DFT results

[CHGNet 0.3.0 (machine-learned potential)] Sn3Ge3As8 (space group R-3m), at 2 GPa: volume = 24.4 Å³ per atom
[DFT (PBEsol)] double perovskite Cs2AgInF6 (space group Fm-3m), under uniaxial strain of +3% in the [001] direction: volume = 18.5 Å³ per atom
[MACE-MPA-0 (machine-learned potential)] Sr2HfZrO6 (space group P21/c), (001) biaxial strain, ε = +0.8%: volume = 14.3 Å³ per atom
[r2SCAN+D3(BJ)] HfZrTi2Se8 (space group P2/m): volume = 23.6 Å³ per atom
[DFT (PBEsol)] VZr (space group Pm-3m), under uniaxial strain of +2.4% in the [001] direction: volume = 18.4 Å³ per atom
[EAM (force field)] PdCo5 (space group P-6m2): volume = 11.9 Å³ per atom
[PET-OMAD-S (machine-learned potential)] ZrTi3Si8 (space group Pmm2): volume = 14.5 Å³ per atom
[GFN1-xTB (tight binding)] GeBi2Te4 (space group R-3m): volume = 28.1 Å³ per atom; vs observed: volume = 29.61 Å³/atom (diffraction)
[r2SCAN+D3(BJ)] wurtzite AlN (space group P63mc), +1.5% biaxial strain in the (0001) plane: volume = 10.5 Å³ per atom; vs observed: unstrained AlN (P63mc): volume = 10.43 Å³/atom (diffraction)
[EAM (force field)] Fe5Co3 (space group Cmmm): volume = 11.4 Å³ per atom
[DFT (PBEsol)] ScInAlN3 (space group Imm2), under uniaxial strain of -0.5% in the [001] direction: volume = 10.7 Å³ per atom
[r2SCAN meta-GGA] TiNiSi2 (space group P4/mmm): volume = 12.5 Å³ per atom
[PET-MAD-S 1.6 (machine-learned potential)] AlGaMgO4 (space group R3m), (11-20) biaxial strain, ε = +2.4%: volume = 10.5 Å³ per atom
[MACE-MPA-0 (machine-learned potential)] MnSe2 (space group Pa-3), (001) biaxial strain, ε = +2% (remark: not the ground state): volume = 19.6 Å³ per atom
[SevenNet-l3i5 (machine-learned potential)] Cu4NBr (space group P-43m): volume = 18.0 Å³ per atom
[DFT (PBEsol)] YScInN3 (space group Imm2): volume = 12.7 Å³ per atom
[GFN1-xTB (tight binding)] CuPt-ordered Ga2PAs: volume = 23.2 Å³ per atom
[r2SCAN meta-GGA] hexagonal WC (space group P-6m2), (0001) biaxial strain, ε = +0.5%: volume = 10.5 Å³ per atom; vs observed: unstrained WC (P-6m2): volume = 10.38 Å³/atom (diffraction)
[DFT (PBE)] MgSiAs2 (space group P3m1): volume = 24.8 Å³ per atom
[r2SCAN meta-GGA] SnSi5 (space group P3m1), -2.4% biaxial strain in the (0001) plane: volume = 21.5 Å³ per atom
[r2SCAN meta-GGA] MnVO3 (space group R3c) (remark: doubtful: two programs disagree under PBEsol): volume = 10.2 Å³ per atom
[DFT (PBE)] Ga2NP (space group P-4m2): volume = 16.0 Å³ per atom
[DFT (PBEsol)] Hf3VO8 (space group C2/m): volume = 11.8 Å³ per atom
[DFT (PBEsol)] hexagonal Nb5Si3, (11-20) biaxial strain, ε = -1%: volume = 15.7 Å³ per atom; vs observed: unstrained Nb5Si3 (I4/mcm): volume = 15.91 Å³/atom (diffraction)
[r2SCAN meta-GGA] Sn2Si4C5Ge (space group Pm): volume = 13.2 Å³ per atom
[DFT (PBE)] Pb2Sn2SeSTe2 (space group Pm), (001) biaxial strain, ε = -1%: volume = 30.7 Å³ per atom
[PET-OMat-S (machine-learned potential)] cubic PbHfO3 (space group Pm-3m), at 4 GPa, starting from the Pm-3m structure: volume = 14.0 Å³ per atom; vs observed: PbHfO3 (Pbam) at ambient pressure: volume = 14.12 Å³/atom (diffraction)
[Stillinger-Weber (force field)] wurtzite GaN (space group P63mc), (11-20) biaxial strain, ε = -3%: volume = 11.1 Å³ per atom; vs observed: unstrained GaN (P63mc): volume = 11.52 Å³/atom (diffraction)
[SevenNet-l3i5 (machine-learned potential)] CaLaScO4 (space group I4mm): volume = 15.3 Å³ per atom
[PET-MAD-S 1.6 (machine-learned potential)] K4PCl (space group P-6m2): volume = 31.3 Å³ per atom
[PET-OMAD-S+D3(BJ) (machine-learned potential)] orthorhombic LaTaO4: volume = 13.8 Å³ per atom; vs observed: volume = 13.61 Å³/atom (diffraction)
[DFT-LDA] simple cubic Sb: volume = 28.1 Å³ per atom; vs observed: volume = 31.55 Å³/atom (diffraction)